First-principles data

With r²SCAN, we obtain for bismuth at the titanium position (BiTi) in a sheet of HfTe6Ti2 (1 of 8 replaced) an a-axis lattice constant of 6.798 Å, a vertical height h between the lowest and highest atoms of 3.555 Å, an average nearest-neighbor distance at the 6-coordinate dopant site of 3.070 Å and a change in the in-plane area per atom of 2.558 %.
Calculations on tin at the indium position (SnIn) (next to 4 As) in AlAs3In4N2 (Cm, No. 8) (1 of 12 replaced) with HSE06 yield an electronic density of states near the Fermi level (within about 0.4 eV) of 0.069 states/eV per atom.
With TASK, we obtain for platinum at the zinc position (PtZn) in kesterite-type Cu2GeS4Zn (1 of 5 replaced) a theoretical maximum gap around the Fermi energy of 0.805 eV and a theoretical occupied-unoccupied gap of 0.000 eV. In the lab, undoped Cu2GeS4Zn (I-4) shows a band gap of 2.07 eV (300 K, optical transmission).
Calculations on a (11-20) slab of HIOSr (P63mc, No. 186) (slab thickness = 8.4 Å) with PBEsol yield a theoretical smallest valence-to-conduction band gap at the same k-point of 3.779 eV.
Calculations on a neutral Sc vacancy in Y2ScAu2 (P4/mbm) (30-atom cell, from the pure elements) with MACE-MPA-0 (machine-learned potential) yield a defect formation energy of 1.27 eV.
With AM05, we obtain for zirconium at the yttrium position (ZrY) in LaOs4Y (F-43m, No. 216) (1 of 4 replaced) (remark: doubtful: it includes the strain energy of another functional's geometry) an energy of substitution of 0.00 eV.
Calculations on gallium at the antimony position (GaSb) in AgCu2Sb2Sr (P-3m1, No. 164) (1 of 8 replaced) with r²SCAN yield an electronic density of states near the Fermi level (within about 0.4 eV) of 0.361 states/eV per atom.
Calculations on Br5Cs2ITi (I4mm, No. 107) with PET-MAD-S 1.6 (machine-learned potential) yield a heat of formation of -1.82 eV/atom.
With PBEsol, we obtain for Cl4O2Pd3Pt (C2/m, No. 12) a V/N of 19.8 Å³/atom.
Calculations on a neutral lithium self-interstitial (Li_i) in FeLa2LiO6 (R-3, No. 148) (calculated in a cell of 40 atoms) with HSE06 (remark: not the ground state; doubtful) yield a theoretical maximum gap around the Fermi energy of 1.900 eV.
Calculations on neutral hydrogen in an interstitial position (H_i) in HfO4Sn (Cmmm, No. 65) (relative to the pure elements, supercell of 48 atoms) with HSE06 (remark: doubtful: it includes the strain energy of another functional's geometry) yield a defect formation energy of 1.80 eV.
Calculations on Al substituting for Pt (6-fold site) in Ba3Pt7Ga2 (C2/m) (1 in 21) with PBEsol (remark: doubtful) yield an energy of substitution of -0.16 eV.
With LDA, we obtain for V3Se4 (C2/m) a total magnetic moment per atom of 0.28 Bohr magnetons per atom.
Calculations on a (010) slab of RuTaTi4 (C2/m, No. 12) (slab thickness = 4.5 Å) with PBEsol yield an electronic density of states near the Fermi level (within about 0.2 eV) of 1.581 states/eV per atom.
With PBEsol, we obtain for the (110) surface of MgLa2Y (P4mm) (5.2 Å film) an electronic density of states near the Fermi level (within about 0.2 eV) of 1.599 states/eV per atom.
With r²SCAN, we obtain for ordered HfCuSn0.5Si0.5As0.75P0.25 (Fmm2, No. 42) a heat of formation of -0.48 eV/atom.
With SevenNet-l3i5+D3(BJ) (machine-learned potential), we obtain for a sheet of ZrS2 (R-3m) (2 layers) an energy of cleavage of 0.39 J/m2.
With SCAN0, we obtain for arsenic at the phosphorus position (AsP) (site 5 of 8) in ordered In0.875Ga0.125P (Cm, No. 8) (1 of 16 replaced) a theoretical maximum gap around the Fermi energy of 2.170 eV and a theoretical occupied-unoccupied gap of 2.170 eV.
With PBEsol, we obtain for neutral hydrogen in an interstitial position (H_i) in BGe3Mn5 (P63/mcm, No. 193) (relative to the pure elements, supercell of 36 atoms) a defect formation energy of 0.74 eV.
Calculations on BaSr4Nb4O15 (P3m1) with HSE06 yield a heat of formation of -3.08 eV/atom.
Calculations on iridium at the rhodium position (IrRh) in a sheet of RhS3Sb (1 of 8 replaced) with HSE06+SOC yield a theoretical maximum gap around the Fermi energy of 1.106 eV and a theoretical occupied-unoccupied gap of 1.106 eV.
Calculations on antimony at the germanium position (SbGe) in GeNi5Sn (P4/mmm, No. 123) (1 of 4 replaced) with PBEsol yield an energy of substitution of 0.81 eV.
Calculations on a (010) slab of BaCl2O6 (Fdd2, No. 43) (slab thickness = 6.7 Å) with PBEsol yield an E_surf of 0.18 J/m2.
With r²SCAN, we obtain for a neutral gold self-interstitial (Au_i) in Au3InPd2 (Fddd, No. 70) (relative to the pure elements, supercell of 36 atoms) a defect formation energy of 3.46 eV.
With PET-MAD-S 1.6 (machine-learned potential), we obtain for Li2Pb2S3 (C2/m) a K0 of 28 GPa.
Calculations on a neutral platinum vacancy (VPt) in AlCrPt2 (P4/mmm, No. 123) (relative to the pure elements, supercell of 32 atoms) with r²SCAN yield a defect formation energy of 2.40 eV.
Calculations on Co3Ta (I4/mmm, No. 139) with SevenNet-0 (machine-learned potential) yield a V/N of 12.1 Å³/atom. In experiments on Co3Ta (Pm-3m), the volume is 12.36 Å³/atom (diffraction).
Calculations on Ca6Cu2NiRh (Pm, No. 6) with PBEsol yield a theoretical band gap of 0.00 eV.
With r²SCAN, we obtain for ordered Ca2Si0.5Ge0.5O4 (Cmmm, No. 65) a ΔE_mix vs. I4/mmm Ca2SiO4 and I4/mmm Ca2GeO4 of 0.456 meV/atom.
With r²SCAN, we obtain for a neutral germanium vacancy (VGe) in AuGe2In3Sr3 (P31m, No. 157) (relative to the pure elements, supercell of 27 atoms) (remark: doubtful: it includes the strain energy of another functional's geometry) a defect formation energy of 1.08 eV.
With PBEsol, we obtain for neutral tin on the palladium site (SnPd) in CuPdSn (I4/mmm, No. 139) (relative to the pure elements, supercell of 30 atoms) a defect formation energy of 1.32 eV.
With HSE06, we obtain for ordered K2Mg0.5Cd0.5Sn (P-6m2, No. 187) a theoretical occupied-unoccupied gap of 0.000 eV.